DFT results

rock-salt PbSe (Fm-3m), -1% uniaxial strain along [001] by GGA-PBEsol (remark: without LO-TO splitting) => highest-frequency Γ mode without LO–TO splitting 63 1/cm; vs experiment: unstrained PbSe (rock-salt, Fm-3m): zone-centre TO phonon 5.5 meV
hcp Mg (P63/mmc) by GGA-PBE => V/N 23 Å^3/atom; vs experiment: volume 23.24 Å³/atom (diffraction)
Al2TiTa (P4/mmm), 1 + 1 superlattice by r²SCAN => elastic stiffness coefficient c33 219.0 GPa, elastic stiffness coefficient c44 127.1 GPa, direction-averaged Drude plasma frequency 5.252 eV, in-plane Drude plasma frequency 5.290 eV, Drude ħω_p (c-axis component) 5.175 eV, orientation-averaged ρλ product 10.40 10⁻¹⁶ Ω m²
AlNaSi (P4/nmm) by GGA-PBEsol => V/N 20 Å^3/atom; vs experiment: volume 21.03 Å³/atom (diffraction)
ordered In0.5Al0.5N (P3m1) by GGA-PBEsol => V/N 13 Å^3/atom
GaBAs2 (P-4m2) by LDA => V/N 17 Å^3/atom
ordered In0.5Al0.5P (P-4m2) by GGA-PBEsol => shear modulus (VRH average) 38.11 GPa, Young's modulus (Voigt–Reuss–Hill average) 98.06 GPa, elastic stiffness coefficient c11 136.5 GPa, elastic stiffness coefficient c12 35.33 GPa, elastic stiffness coefficient c13 59.53 GPa
ordered Ga0.5Al0.5N (R-3m), +0.8% uniaxial strain along [0001] by GGA-PBE => strain energy 0.937 meV atom⁻¹, longitudinal stress in uniaxial tension (+) or compression (−) 4.318 GPa
B2AsSb (R3m), +1.5% uniaxial strain along [0001], other dimensions held by RPBE => orientationally averaged effective hole mass (harmonic average) 0.219 m_e, strain energy 2.903 meV atom⁻¹, longitudinal stress in uniaxial tension (+) or compression (−) 3.756 GPa
antifluorite Rb2Se, -2.25% biaxial strain in the (001) plane, other dimensions held by GGA-PBEsol => strain energy 6.263 meV atom⁻¹, mean in-plane stress (negative in compression) -0.916 GPa
GaYN2 (P3m1), -2% biaxial strain in the (0001) plane by HSE06@PBE => calculated min. direct gap 2.528 eV
InFe2V (Fm-3m) by LDA (remark: doubtful: the average over energy may be far from the value at the Fermi level itself, and can even change the other way) => density of states N(E) averaged over approximately EF ± 0.2 eV 0.460 states/eV per atom